Simulation summary

formula; symmetry; system; functional; result; experimental value
CoFe2Si; R-3m; -; DFT (r2SCAN); E_form -0.31 eV atom⁻¹; -
NaF; Cmmm; -; DFT (r2SCAN); calculated energy band gap 6.46 eV; NaF (Fm-3m): band gap 11.5 eV
In2Mg2Se5; Imm2; -; r²SCAN+rVV10; calculated energy band gap 0.87 eV; -
ReNaO3; Fd-3m; without spin polarization; DFT (r2SCAN); cell volume per atom 13.3 A^3/atom; -
perovskite ScCeO3; -; -; r²SCAN+U; E_form -3.90 eV atom⁻¹; -
Nb2Ra3O8; R-3m; -; hybrid DFT (HSE06); calculated energy band gap 5.85 eV; -
V2WRuP4; P21; -; DFT (r2SCAN); magnetic moment per atom 0.00 μB per atom; -
Cd3B2O4F4; C2; -; hybrid DFT (HSE06); calculated energy band gap 4.70 eV; -
VMn2O6; P42/mnm; -; r²SCAN+U; theoretical density 4.99 g/cm^3; -
NaGaH4; I-4; -; hybrid DFT (HSE06); calculated direct gap E_g^dir 6.61 eV; -
K2O2; P63/mmc; -; DFT (PBE); calculated energy band gap 2.08 eV; -
CsFeO2; Fd-3m; -; DFT (PBE); magnetic moment per atom 0.00 μB per atom; -